Simulation summary

GGA-PBEsol predicts that RuAgZn2 (Fm-3m, cubic) has a lowest optical phonon frequency at Γ (imaginary shown as negative) of 161.3 cm^-1, a λe-ph of 0.096 and an electron mean free path at 300 K of 30.51 nm.
r²SCAN predicts that ordered InP0.2Sb0.8 (R3m, rhombohedral) (+3% biaxial strain parallel to (0001), zero out-of-plane strain) has a lowest optical phonon frequency at Γ (imaginary shown as negative) of 27.59 cm^-1.
GGA-PBEsol gives Cd2SiO4 (I-42d) a lowest optical phonon frequency at Γ (imaginary shown as negative) of 66.57 cm^-1.
r²SCAN gives AcScWO6 (P312, trigonal) a lowest optical phonon frequency at Γ (imaginary shown as negative) of 86.68 cm^-1, a mean electronic dielectric constant ε∞ of 4.176, a directionally averaged long-wavelength refractive index of 2.043 and a ne − no of -0.126.
HSE predicts that LaCu2GeSi (I4mm, tetragonal) has a lowest optical phonon frequency at Γ (imaginary shown as negative) of 83.03 cm^-1.
PET-OMat-S (machine-learned potential) gives CaMgIn (I4/mmm, tetragonal) a lowest optical phonon frequency at Γ (imaginary shown as negative) of 64.81 cm^-1.
DFT-LDA predicts that PbFCl-type LaSeF (P4/nmm) has a lowest optical phonon frequency at Γ (imaginary shown as negative) of 85.55 cm^-1.
PET-OMat-S (machine-learned potential) gives Al2RuCu (Fm-3m) a lowest optical phonon frequency at Γ (imaginary shown as negative) of 154.3 cm^-1.
PET-MAD-S 1.6 (machine-learned potential) gives NbW2RuN4 (P3m1, trigonal) a lowest optical phonon frequency at Γ (imaginary shown as negative) of 79.63 cm^-1.
r²SCAN gives dreyerite (bismuth vanadate) (uniaxial strain ∥ [001]: +1.5%) a lowest optical phonon frequency at Γ (imaginary shown as negative) of 58.78 cm^-1, an average κL at 300 K of 1.808 W m-1 K-1, a lattice thermal conductivity κ⊥ (normal to c) at 300 K of 1.590 W m-1 K-1, a phonon thermal conductivity along the c-axis at 300 K of 2.244 W m-1 K-1 and an isotopically pure lattice thermal conductivity κ_pure at 300 K, averaged over x, y and z of 1.808 W m-1 K-1. In the lab, unstrained BiVO4 (C2/c) shows a thermal conductivity of 1.74 W/(m K) (polycrystal, 96% dense, 295 K, laser flash diffusivity with DSC heat capacity).
r²SCAN gives PdSe2F (C2221, orthorhombic) (uniaxial strain ∥ [100]: +1%) a lowest optical phonon frequency at Γ (imaginary shown as negative) of 61.00 cm^-1.
PET-OMat-S (machine-learned potential) gives corundum-type V2O3 (R-3c) a lowest optical phonon frequency at Γ (imaginary shown as negative) of 212.0 cm^-1.
GGA-PBEsol predicts that ScAu2NiB (P4/mmm, tetragonal) has a lowest optical phonon frequency at Γ (imaginary shown as negative) of -99.76 cm^-1.
PET-MAD-S 1.6 (machine-learned potential) gives CaSiPAs (I212121, orthorhombic) a lowest optical phonon frequency at Γ (imaginary shown as negative) of 49.70 cm^-1.
r²SCAN predicts that AgCd2InS4 (I-42m, tetragonal) (at 3 GPa) has a lowest optical phonon frequency at Γ (imaginary shown as negative) of 33.41 cm^-1.
GGA-PBEsol gives Sc2ZrTiAg8 (I4/mmm) a lowest optical phonon frequency at Γ (imaginary shown as negative) of 31.36 cm^-1.